Simulation summary

- 2H-BaCoO3 (P63/mmc): r²SCAN (remark: the magnetic order is undecided) maximum on-site magnetic moment 0.77 Bohr magnetons, net magnetization 0.18 T, abs((N_↑ − N_↓)/(N_↑ + N_↓)) at E_F 100 %, energy of the lowest non-ferromagnetic order relative to the ferromagnetic state 2 meV per magnetic atom; vs experiment: ordered moment = 0.53 μB (hexagonal, chains of face-sharing CoO6 octahedra, for Co, neutron powder diffraction)